## molybdenum in Im-3m
PBE results
average volume per atom: 15.8 Å³/atom
lab value: volume = 15.58 Å³/atom (diffraction)

## ordered Ga<sub>0.25</sub>Al<sub>0.75</sub>N in I-42m, -1.5% biaxial strain in the (100) plane
SevenNet-0+D3(BJ) (machine-learned potential) results
average volume per atom: 10.6 Å³/atom

## ordered AlSb<sub>0.25</sub>As<sub>0.75</sub> in I-42m
PET-OMAD-S (machine-learned potential) results
enthalpy of formation: -0.34 eV/atom

## InBN<sub>2</sub> in P-4m2, +1% biaxial strain in the (001) plane
PBE results
ΔE vs. the undeformed cell: 2.127 meV/atom
average in-plane stress (tensile positive): 3.248 GPa

## hcp elemental ruthenium
PBEsol results
remark: without LO-TO splitting
highest optical phonon frequency at Γ: 267 cm^-1

## rock-salt ScS in Fm-3m, +2.25% uniaxial strain along [110]
PBE results
average volume per atom: 17.9 Å³/atom
lab value: unstrained ScS (Fm-3m): volume = 17.23 Å³/atom (diffraction)

## lonsdaleite elemental silicon, +1% uniaxial strain along [11-20]
PBE results
average volume per atom: 20.6 Å³/atom
lab value: unstrained Si (Fd-3m): volume = 20.02 Å³/atom (diffraction)

## wurtzite ZnO in P63mc, +1.5% biaxial strain in the (0001) plane
LDA results
computed E<sub>g</sub>^dir: 1.059 eV
lab value: unstrained ZnO (wurtzite, P63mc): band gap = 3.37 eV (bulk)